Simulation summary

## HfV4Mo (Cmmm)
r2SCAN meta-GGA results
density of states N(E) averaged over approximately EF ± 0.2 eV: 1.146 states/eV per atom
GH: 61.34 GPa
isotropic Young's modulus in the Voigt–Reuss–Hill (VRH) scheme: 164.8 GPa
Poisson's ratio (Voigt–Reuss–Hill average): 0.344
longitudinal wave velocity of the polycrystalline aggregate: 5.414 km s⁻¹
isotropic aggregate VS: 2.642 km s⁻¹

## Hf2TaS5Te (P3m1), +1.6% biaxial strain in the (0001) plane, other dimensions held
r²SCAN+D3(BJ) results
remark: doubtful
E_strain: 5.606 meV per atom

## Al2As7B3Ga2 (No. 160)
r2SCAN meta-GGA results
volume: 19 Å³/atom

## CS2 (Pbcn), at 1 GPa
r²SCAN+D3(BJ) results
volume: 24 Å³/atom

## BaBr6Ge (No. 225)
SOGGA results
volume: 44 Å³/atom

## CdKLiSe2 (No. 12)
DFT-LDA results
theoretical minimum direct band gap: 1.404 eV

## CaK2O4Sn (No. 10)
SevenNet-l3i5 (machine-learned potential) results
volume: 15 Å³/atom

## η-AuSn4 (No. 68), ε_[100] = +2.4%, uniaxial
SevenNet-l3i5 (machine-learned potential) results
volume: 27 Å³/atom
measured: unstrained AuSn4 (Aea2): volume 24.84 Å³/atom (diffraction)

## Ag7Pb (Fm-3m)
SCAN+rVV10 results
volume: 18 Å³/atom

## MoO12W3 (No. 25), biaxially strained by -0.5% in the (010) plane
DFT (PBEsol) results
volume: 14 Å³/atom

## CdHg3S3Se (No. 38)
PET-MAD-S 1.6 (machine-learned potential) results
enthalpy of formation: -0.4 eV per atom

## C2H9N4O4As (No. 9)
HSE06+D3(BJ) results
theoretical minimum direct band gap: 6.482 eV